Benchmark for TbAg2In (Fm-3m)

Volume. Calculations give 21.6 Å³/atom with GGA-PBE and 20.99 Å³/atom with r²SCAN. Experiment gives 20.50 Å³/atom (diffraction) and 20.84 Å³/atom (diffraction).